DFT results

We ran DFT-LDA on Ge₇C in P-43m, No. 215 and found that its polycrystalline Poisson's ratio ν (Hill average) is 0.222, its Vickers hardness (empirical model) is 9.153 GPa, its vL (polycrystal) is 5.442 km/s, its shear sound speed (polycrystalline) is 3.253 km/s and its Debye characteristic temperature from elastic data is 402.6 K.

When PuNi₃ in Pm-3m, No. 221 is calculated with DFT (PBEsol), the polycrystalline Poisson's ratio ν (Hill average) is 0.369, the vL (polycrystal) is 4.169 km/s, the shear sound speed (polycrystalline) is 1.900 km/s and the Debye characteristic temperature from elastic data is 267.8 K.

We ran HSE06 hybrid DFT on ZrCu₄Cd in F-43m, No. 216 (keeping the ZrCu₄Zn lattice) and found that its polycrystalline Poisson's ratio ν (Hill average) is 0.294, its vL (polycrystal) is 5.331 km/s, its shear sound speed (polycrystalline) is 2.881 km/s and its Debye characteristic temperature from elastic data is 397.9 K.

When Cs₃SF in Pm-3m, No. 221 is calculated with DFT-LDA, the polycrystalline Poisson's ratio ν (Hill average) is 0.319, the vL (polycrystal) is 3.227 km/s, the shear sound speed (polycrystalline) is 1.664 km/s and the Debye characteristic temperature from elastic data is 175.7 K.

We ran BEEF-vdW on Ca₂AlNbO₆ in Fm-3m, No. 225 and found that its polycrystalline Poisson's ratio ν (Hill average) is 0.250, its vL (polycrystal) is 8.516 km/s, its shear sound speed (polycrystalline) is 4.915 km/s and its Debye characteristic temperature from elastic data is 716.7 K.

When Au₂CdPbS₃Te in Cm, No. 8 (keeping the Ag₂CdPbS₃Te lattice) is calculated with r2SCAN meta-GGA, the polycrystalline Poisson's ratio ν (Hill average) is 0.444, the vL (polycrystal) is 2.291 km/s, the shear sound speed (polycrystalline) is 0.728 km/s and the Debye characteristic temperature from elastic data is 81.94 K.

When TaRhNi4 in F-43m is calculated with HSE06 hybrid DFT, the polycrystalline Poisson's ratio ν (Hill average) is 0.309, the vL (polycrystal) is 5.793 km/s, the shear sound speed (polycrystalline) is 3.045 km/s and the Debye characteristic temperature from elastic data is 444.7 K.

When VCuCd₂ in P4/mmm, No. 123 (keeping the VCuGa₂ lattice) is calculated with r2SCAN meta-GGA (remark: doubtful), the polycrystalline Poisson's ratio ν (Hill average) is 0.369, the vL (polycrystal) is 6.105 km/s, the shear sound speed (polycrystalline) is 2.779 km/s and the Debye characteristic temperature from elastic data is 393.0 K.

We ran r2SCAN meta-GGA on MgZr₃As in Pm-3m, No. 221 and found that its polycrystalline Poisson's ratio ν (Hill average) is 0.300, its vL (polycrystal) is 5.492 km/s, its shear sound speed (polycrystalline) is 2.934 km/s and its Debye characteristic temperature from elastic data is 331.9 K.

When Ti₃ZrO in Pm-3m, No. 221 is calculated with vdW-DF2, the polycrystalline Poisson's ratio ν (Hill average) is 0.310, the vL (polycrystal) is 6.256 km/s, the shear sound speed (polycrystalline) is 3.285 km/s and the Debye characteristic temperature from elastic data is 432.2 K.

When Ni2GeO4 in Fd-3m is calculated with r2SCAN meta-GGA, the polycrystalline Poisson's ratio ν (Hill average) is 0.315, the vL (polycrystal) is 7.366 km/s, the shear sound speed (polycrystalline) is 3.829 km/s and the Debye characteristic temperature from elastic data is 593.6 K. When it is measured, the longitudinal speed of sound is 7.14 km/s (spinel, polycrystal) and the transverse speed of sound is 3.93 km/s (spinel, polycrystal).

We ran r2SCAN meta-GGA on W₃Sn in Pm-3n, No. 223 and found that its polycrystalline Poisson's ratio ν (Hill average) is 0.298, its vL (polycrystal) is 5.026 km/s, its shear sound speed (polycrystalline) is 2.694 km/s and its Debye characteristic temperature from elastic data is 350.5 K.

When CaSiS₃ in Pm-3m, No. 221 is calculated with HSE06 hybrid DFT, the polycrystalline Poisson's ratio ν (Hill average) is 0.263, the vL (polycrystal) is 7.080 km/s, the shear sound speed (polycrystalline) is 4.016 km/s and the Debye characteristic temperature from elastic data is 496.7 K.

When zinc-blende ZnSe in F-43m, No. 216 is calculated with DFT (PBEsol), the polycrystalline Poisson's ratio ν (Hill average) is 0.308, the vL (polycrystal) is 4.407 km/s, the shear sound speed (polycrystalline) is 2.321 km/s and the Debye characteristic temperature from elastic data is 274.0 K. As measured, it has a Poisson's ratio of 0.29, a longitudinal speed of sound of 4.58 km/s, a transverse speed of sound of 2.46 km/s and a Debye temperature of 278.5 K (from elastic constants, ultrasonic elastic constants at low temperature).

We ran r2SCAN meta-GGA on HfTiCl6 in Fm-3m (remark: doubtful) and found that its polycrystalline Poisson's ratio ν (Hill average) is 0.260, its shear sound speed (polycrystalline) is 2.833 km/s and its Debye characteristic temperature from elastic data is 301.8 K.

We ran rVV10 on LaRuZn₄ in F-43m, No. 216 and found that its polycrystalline Poisson's ratio ν (Hill average) is 0.348, its vL (polycrystal) is 4.130 km/s, its shear sound speed (polycrystalline) is 1.994 km/s and its Debye characteristic temperature from elastic data is 257.2 K.

When 2H-VTe2 in P63/mmc is calculated with rVV10, the polycrystalline Poisson's ratio ν (Hill average) is 0.272.

We ran HSE06 hybrid DFT on cubic Laves phase HfNi₂ and found that its polycrystalline Poisson's ratio ν (Hill average) is 0.305, its vL (polycrystal) is 4.979 km/s, its shear sound speed (polycrystalline) is 2.637 km/s and its Debye characteristic temperature from elastic data is 367.9 K.

When Zr₃TaC₄ in Pm-3m, No. 221 is calculated with r2SCAN meta-GGA, the polycrystalline Poisson's ratio ν (Hill average) is 0.200, the vL (polycrystal) is 7.851 km/s, the shear sound speed (polycrystalline) is 4.809 km/s and the Debye characteristic temperature from elastic data is 681.0 K.

We ran r2SCAN meta-GGA on MgLa3S in Pmmm (remark: doubtful) and found that its polycrystalline Poisson's ratio ν (Hill average) is 0.290, its shear sound speed (polycrystalline) is 1.796 km/s and its Debye characteristic temperature from elastic data is 185.5 K.

We ran DFT (PBEsol) on NbCo4Al in F-43m and found that its polycrystalline Poisson's ratio ν (Hill average) is 0.316, its vL (polycrystal) is 6.712 km/s, its shear sound speed (polycrystalline) is 3.482 km/s and its Debye characteristic temperature from elastic data is 510.1 K.

We ran r2SCAN meta-GGA on NbN (niobium mononitride) in Fm-3m, No. 225 (keeping the HfN lattice) and found that its polycrystalline Poisson's ratio ν (Hill average) is 0.309, its vL (polycrystal) is 6.869 km/s, its shear sound speed (polycrystalline) is 3.608 km/s and its Debye characteristic temperature from elastic data is 531.0 K. As measured, unstrained NbN (Fm-3m) has a Poisson's ratio of 0.26 (sound velocity) and a Debye temperature of 363 K (calorimetric, heat capacity). As measured, unstrained NbN (hexagonal epsilon-NbN, P63/mmc) has a longitudinal speed of sound of 8.77 km/s (ceramic, 300 K, ultrasonic interferometry) and a transverse speed of sound of 4.91 km/s (ceramic, 300 K, ultrasonic interferometry).

When Ti₃HfO in Pm-3m, No. 221 is calculated with DFT-LDA, the polycrystalline Poisson's ratio ν (Hill average) is 0.286, the vL (polycrystal) is 5.931 km/s, the shear sound speed (polycrystalline) is 3.248 km/s and the Debye characteristic temperature from elastic data is 445.6 K.

We ran BEEF-vdW on KBa₂O₆I in Fm-3m, No. 225 and found that its polycrystalline Poisson's ratio ν (Hill average) is 0.324, its vL (polycrystal) is 4.471 km/s, its shear sound speed (polycrystalline) is 2.283 km/s and its Debye characteristic temperature from elastic data is 297.1 K.

When TiZnCd₂ in P4/mmm, No. 123 is calculated with HSE03, the polycrystalline Poisson's ratio ν (Hill average) is 0.390.

When YW4Cu3O12 in Im-3 (on the lattice of YCr4Cu3O12) is calculated with DFT (PBEsol), the polycrystalline Poisson's ratio ν (Hill average) is 0.449.

When Mg₃CuN in Pm-3m, No. 221 is calculated with r2SCAN meta-GGA, the polycrystalline Poisson's ratio ν (Hill average) is 0.235, the vL (polycrystal) is 6.784 km/s, the shear sound speed (polycrystalline) is 3.993 km/s and the Debye characteristic temperature from elastic data is 536.1 K.

We ran DFT (PBEsol) on BeCd₃S₄ in P-43m, No. 215 and found that its polycrystalline Poisson's ratio ν (Hill average) is 0.342, its vL (polycrystal) is 4.720 km/s, its shear sound speed (polycrystalline) is 2.312 km/s and its Debye characteristic temperature from elastic data is 277.4 K.

We ran HSE06 hybrid DFT on perovskite KTO and found that its polycrystalline Poisson's ratio ν (Hill average) is 0.235, its vL (polycrystal) is 7.522 km/s, its shear sound speed (polycrystalline) is 4.429 km/s and its Debye characteristic temperature from elastic data is 626.6 K. As measured, it has a Poisson's ratio of 0.27 and a Debye temperature of 311 K (single crystal).

We ran HSE06 hybrid DFT on ZrMnCoSn in F-43m, No. 216 and found that its polycrystalline Poisson's ratio ν (Hill average) is 0.226, its vL (polycrystal) is 6.179 km/s, its shear sound speed (polycrystalline) is 3.675 km/s and its Debye characteristic temperature from elastic data is 491.2 K.

We ran DFT-LDA on CaIn in Pm-3m, No. 221 (keeping the CaLi lattice) (remark: doubtful) and found that its polycrystalline Poisson's ratio ν (Hill average) is 0.232.

When Rb₂NbI₆ in Fm-3m, No. 225 is calculated with BEEF-vdW, the polycrystalline Poisson's ratio ν (Hill average) is 0.292, the vL (polycrystal) is 1.830 km/s, the shear sound speed (polycrystalline) is 0.992 km/s and the Debye characteristic temperature from elastic data is 92.79 K.